DFT results

r2SCAN+rVV10 gives Mo5Te7Se3 (R3m, #160) a volume of 24 A^3/atom.

HSE gives cubic double perovskite Ba2ZnWO6 a volume of 13 A^3/atom. When Ba2ZnWO6 (Fm-3m) is measured, the volume is 13.37 Å³/atom (diffraction).

r²SCAN gives β-pyrochlore CsW2O6 an enthalpy of formation of -2.3 eV per atom.

r²SCAN predicts that PaB12 (Fm-3m) has a volume of 8 A^3/atom.

HSE predicts that SiPN3 (Cc, #9) has a volume of 11 A^3/atom.

HSE gives β-Fe2O(PO4) a maximum on-site magnetic moment of 3.84 Bohr magnetons, a net magnetization of 0.00 T and an energy gain of the FM state over the most stable alternative spin configuration of -47 meV per magnetic atom. When Fe2O(PO4) (Pnma) is measured, the ordered moment is 4.22 μB (for Fe, the larger of two iron sites, at 12.1 K).

G0W0 from r2SCAN gives Y(BH4)Br2 (Imm2, #44) a theoretical smallest vertical QP gap minus fundamental QP gap (G₀W₀ without e–h interaction) of 0.21 eV.

HSE06+D3 gives TiSnSe2S (Pnma, #62) a theoretical bandgap of 0.7 eV.

r2SCAN+rVV10 predicts that CsCaAu3Bi2 (P-3m1, #164) has an elastic shear modulus of 7.6 GPa and a modulus of elasticity in tension of 19.9 GPa.

GGA-PBEsol gives Ca5Pd3Sb2 (R-3m) a volume of 23 A^3/atom.

r2SCAN+rVV10 predicts that Eu2SiN3 (Cmce, #64) has an enthalpy of formation of -1.5 eV per atom.

r²SCAN predicts that Y4Ag4O9 (R3m) has a maximum on-site magnetic moment of 0.63 Bohr magnetons, a net magnetization of 0.00 T and an energy gain of the FM state over the most stable alternative spin configuration of -93 meV per magnetic atom.

r2SCAN+U predicts that BeMo2O2(P2O7)2 (P-42_1c, #114) has a net magnetic moment μ of 0.0 μB/atom.

r2SCAN+rVV10 predicts that HgO (Pbcm, #57) has a volume of 17 A^3/atom. Measurements on HgO (Imm2) find a volume of 16.13 Å³/atom (diffraction).

r2SCAN+U predicts that Ni3Sc2O6 (C2/m) has a density ρ of 5.17 g/cm3 and an energy relative to competing phases of 79 meV atom⁻¹.

r2SCAN+U predicts that Rb3K3Fe2F12 (Ia-3d) has an enthalpy of formation of -2.9 eV per atom.

r²SCAN predicts that Rb4Na15LiO10 (C2) has a volume of 15 A^3/atom.

r2SCAN+D4 gives GeCl4 (P2_1/c, #14) an enthalpy of formation of -1.1 eV per atom.

r2SCAN+rVV10 gives WCoSi (F-43m) a volume of 14 A^3/atom.

HSE predicts that LiAlSi2O6 (P1, #1) has a theoretical direct band gap of 6.79 eV.

r2SCAN+rVV10 gives K3Si2F11 (C2/m, #12) a theoretical bandgap of 8.6 eV.

r2SCAN+U+rVV10 gives VBr2Cl (Fddd) an enthalpy of formation of -1.2 eV per atom.

r2SCAN+rVV10 predicts that Fe2SeS3 (Pm, #6) has a volume of 14 A^3/atom.

r²SCAN gives SrSi2 (R-3m, #166) a volume of 25 A^3/atom. As measured, SrSi2 (P4332) has a volume of 23.26 Å³/atom (diffraction).

r²SCAN predicts that MgAl2S4 (P3m1, #156) (nonmagnetic calculation) has an enthalpy of formation of -1.4 eV per atom.

rev-vdW-DF2 predicts that FeOCl-type TiNBr has an enthalpy of formation of -1.5 eV per atom.

r²SCAN predicts that KSmAu4 (F-43m, #216) has a volume of 22 A^3/atom.

PBE0 gives Cs2LiAlF6 (Fm-3m, #225) a net magnetic moment μ of 0.0 μB/atom.

r²SCAN gives Ir3PtSi4 (Pm, #6) a density ρ of 12.72 g/cm3, an energy relative to competing phases of -38 meV atom⁻¹, a cohesive energy of 6.48 eV per atom and a DOS(EF) of 0.20 per eV per atom.

PBE linear response, Monte Carlo predicts that Ba2CrOsO6 (Fm-3m, #225) (transition: Curie) has a TC from linear-response Jij of 672 K.

r²SCAN gives Tb2Ir2CuAl (C2/m, #12) a volume of 18 A^3/atom.

r²SCAN gives TiMn4Co10Ge5 (I4/m, #87) a volume of 12 A^3/atom.